At the LDA level, NaInGeF6 (P312) shows a calculated band gap of 3.60 eV.
According to SCAN+rVV10, the yttrium bismuth oxide YBiO$_{3}$ (R3c) has a calculated band gap of 3.36 eV. In experiments on YBiO3 (defective fluorite-type cubic, Fm-3m), the smallest direct gap is 3.6 eV (film, spectroscopic ellipsometry and optical transmission).
At the r2SCAN+D3(BJ)-ATM level, Mg$_{2}$Sc$_{2}$MoWO$_{8}$ (C2/m) (at 5 GPa) (remark: not the ground state) shows a calculated band gap of 0.65 eV.
According to HSE, ZrSn$_{3}$S$_{3}$Se$_{5}$ (P3m1) has a calculated band gap of 1.20 eV.